Al3 Ir1 La1(100) slab in I4mm, t_film = 8.6 Å
functional: r2SCAN
average nearest-neighbor distance: 2.589 Å
z_max − z_min of the slab's atomic positions: 6.874 Å
minimum interatomic distance: 2.428 Å

Se6 Ti2 V1 in C2/m
functional: r2SCAN+D3(BJ)
B_0: 37 GPa

Ir1 Nd1 P1 in I41md
functional: r2SCAN
cell volume per atom: 19.7 Å³/atom

Co1 Ir5 Nb2 in I4/mmm
functional: BEEF-vdW
cell volume per atom: 14.8 Å³/atom

O6 Pt1 Sr1 W1 in P312, neutral interstitial F atom (F_i), 27-atom host supercell
functional: WC
remark: doubtful
calculated largest spacing between adjacent energy levels near the Fermi level: 1.419 eV

As4 Cu3 Mn1 Sr2 in P-4m2, As-site Si (Si_As) (site 2 of 3), site fraction 1/16
functional: PBEsol
remark: not the ground state
energy of substitution: 0.30 eV

As5 Ga1 In6 Sb2 in Cm, In-site Al (Al_In) (site 1 of 6), site fraction 1/18
functional: r2SCAN
a-axis lattice constant: 7.543 Å
b-axis lattice constant: 4.355 Å
c lattice constant: 25.08 Å
mean dopant–neighbour distance over the 4 closest atoms: 2.584 Å
ΔV_atom/V_atom: -0.983 %

Sc1 Zr8(10-10) slab in P6/mmm, t_film = 22.3 Å
functional: HSE06
remark: doubtful: it includes the strain energy of another functional's geometry
surface energy: 2.08 J m⁻²

V8Ni in I4/mmm, neutral V vacancy (8-fold site), 27-atom cell, V-rich
functional: r2SCAN
formation energy E_f: 2.91 eV

Co1 Cu3 In6 in P3m1
functional: SG4
electronic density of states near the Fermi level (within about 0.4 eV): 0.324 states/eV per atom

I2 Se2 Zr1 in C2/m, freestanding sheet, 2 layers thick
functional: LDA
E_vac − E_CBM: 4.68 eV

Al1 As3 Ga3 In2 Sb3 in P1
functional: PBEsol
E_f: -0.16 eV/atom

Ag1 Mg1 Sn1(110) slab in I4/mmm, t_film = 4.5 Å
functional: LDA
electronic density of states near the Fermi level (within about 0.2 eV): 0.336 states/eV per atom

vacancy-ordered double perovskite Cs2TeBr6 in Fm-3m
functional: PBEsol
cell volume per atom: 35.7 Å³/atom
experiment: volume = 35.71 Å³/atom (diffraction)

Ba1 La2 O6 Sr3 in C2
functional: HSE06
remark: doubtful: it includes the strain energy of another functional's geometry
E_f: -2.75 eV/atom

H2 Li1 N1 in C2/c, freestanding sheet, 2 layers thick
functional: HISS
E_vac − E_CBM: 0.95 eV